First-principles data

LiPt2Al (Fm-3m); r²SCAN; E_form: -1.0 eV per atom
CsB2F7 (C2); PBE; theoretical density: 2.66 g cm⁻³; signed distance to the hull of all other phases (positive above): 6 meV/atom; atomisation energy per atom: 5.08 eV per atom
Na4NiOF4 (Cm); r2SCAN+U; volume: 11 Å³ per atom
Tl2CrBr4 (P4/mmm); r²SCAN; highest magnetic moment on any atom: 3.48 μB; μ_0M: 0.00 T; lowest energy among non-FM spin configurations, referenced to FM: -21 meV per magnetic atom
Y2Ir5B4 (Fmmm); r²SCAN; incompressibility: 232 GPa
ZnIn2S4 (P21); HSE06; calculated minimum vertical gap between the valence and conduction bands: 2.47 eV; vs experiment: ZnIn2S4 (hexagonal, P63mc): band gap = 2.4 eV (powder, UV-vis diffuse reflectance)
cesium hexafluoroaluminate (R-3); r²SCAN; clamped-ion permittivity ε_∞ computed with the r2SCAN functional: 2.21
Ni3BSb (Pm-3m); r²SCAN; calculated band gap: 0.0 eV